DFT results

Ba3Lu2O7 (space group I4/mmm); DFT-PBEsol; cell volume per atom: 16 A^3/atom
ZnMgPtSb (space group F-43m); DFT-HSE06; cell volume per atom: 18 A^3/atom
Al2O6PbZr (space group P-3m1); DFT-PBEsol; cell volume per atom: 12 A^3/atom
RbIO3 (space group Pmn21); DFT-PBEsol; cell volume per atom: 18 A^3/atom; vs experimental value: RbIO3 (Pm-3m): volume = 18.47 Å³/atom (diffraction)
SrZrO3 (space group R-3); DFT-r2SCAN; cell volume per atom: 15 A^3/atom; vs experimental value: SrZrO3 (Pnma): volume = 13.79 Å³/atom (diffraction)
Se2SnTa (space group P-6m2); DFT (LDA); cell volume per atom: 22 A^3/atom
Au4PdSn (space group C2/m), under biaxial strain of +2.25% in the (010) plane; DFT-HSE06; cell volume per atom: 18 A^3/atom
ordered Cd0.5Hg0.5S (space group R3m), pressurized to 6 GPa; DFT-PBEsol; cell volume per atom: 23 A^3/atom
Hf2S2Se4Zr (space group P3m1); r2SCAN+D3(BJ); cell volume per atom: 24 A^3/atom
Ge2O3 (space group R-3); DFT (LDA); cell volume per atom: 13 A^3/atom
Au2GeHgS2Te2 (space group Fmm2); DFT-PBEsol; cell volume per atom: 26 A^3/atom
Hf2V2N3 (space group Imm2); MACE-MPA-0 (machine-learned potential); cell volume per atom: 12 A^3/atom
BrGeSr (space group R-3m); PET-MAD-S 1.6 (machine-learned potential); cell volume per atom: 31 A^3/atom
IF3 (space group Cmc21), at 4 GPa; HSE06+D3(BJ); cell volume per atom: 15 A^3/atom
ordered LiIn0.5Ga0.5Se2 (space group I-4), pressurized to 4.5 GPa; optB88-vdW; cell volume per atom: 23 A^3/atom
IrN2RhSr2 (space group Pmmm); rMS-RPBEl; cell volume per atom: 19 A^3/atom
KO (space group P-62m); BEEF-vdW; cell volume per atom: 19 A^3/atom; vs experimental value: KO (Cmce): volume = 19.10 Å³/atom (diffraction)
PdNi2AgSn2 (space group Cmmm), +1.6% biaxial strain in the (100) plane; r2SCAN+SOC; cell volume per atom: 18 A^3/atom
ordered Cr2Al0.5In0.5B2 (space group C2/m); SevenNet-l3i5 (machine-learned potential); cell volume per atom: 10 A^3/atom
Cd5MgS6 (space group Cm); DFT-r2SCAN; cell volume per atom: 25 A^3/atom
Y2Co2Cu (space group Immm); PET-OMat-S (machine-learned potential); cell volume per atom: 18 A^3/atom
CsLiZnO2 (space group I-4m2); rSCAN; cell volume per atom: 15 A^3/atom
Mg2CdZnSe3S (space group Amm2); DFT-r2SCAN; cell volume per atom: 25 A^3/atom
Ba2Sr2CaO5 (space group Cm); DFT-HSE06; cell volume per atom: 18 A^3/atom